Calculated properties

We ran PBEsol on L12 Pt3Ag and found that its mean atomic volume is 15.3 Å3/atom. In the lab, Pt3Ag (Pm-3m) shows a volume of 14.83 Å³/atom (diffraction).

When Ba2SrIrS6 (space group Fm-3m) is calculated with vdW-DF-cx (remark: doubtful: it includes the strain energy of another functional's geometry), the formation energy from the elements is -1.39 eV/atom.